First-principles data

Formula & Space group & Method & Remark & Volume [Å³ per atom] & experiment \\
\hline
TaAlO$_4$ & No. 13 & MACE-MPA-0 (machine-learned potential) & - & 10.4 & TaAlO4 (C2/m): volume 11.73 Å³/atom (diffraction) \\
La3Al4Ge2 & C2/m & PET-OMat-S (machine-learned potential) & - & 24.3 & - \\
Rb2AuCuTe2 & C2/m & PET-OMAD-S (machine-learned potential) & - & 38.0 & - \\
Hg$_2$Ca$_3$As$_3$P & No. 8 & PBEsol & - & 22.7 & - \\
Mg6ZnAl & Cmmm & PET-OMat-S (machine-learned potential) & - & 20.6 & - \\
GaInSrO$_4$ & No. 74 & r²SCAN+D3(BJ)-ATM & - & 13.7 & - \\
SnZnNa$_2$S$_4$ & No. 121 & LDA & - & 23.5 & - \\
Ni$_3$AsS & No. 26 & PET-OMat-S (machine-learned potential) & - & 14.0 & - \\
LiGdS2 & R-3m & PBEsol & - & 20.0 & - \\
In$_3$RhIr$_2$Zr$_3$ & No. 189 & r2SCAN & - & 18.8 & - \\
Hg2Mo2Ni3Ir & I4mm & SG4 & - & 14.4 & - \\
ordered Mg$_{0.5}$Zn$_{1.5}$BiSbN$_4$ & No. 1 & HSE06 & - & 14.7 & - \\
NbZr$_3$S$_8$ & No. 166 & rev-vdW-DF2 & - & 22.0 & - \\
YbPd2Pt & P4/mmm & PBEsol & - & 16.5 & - \\
ordered Mn$_3$Si$_{0.5}$Ge$_{0.5}$C & No. 121 & PBEsol & doubtful & 10.4 & - \\
Sc4Ni5Zn & P4/mmm & PBEsol & - & 14.5 & - \\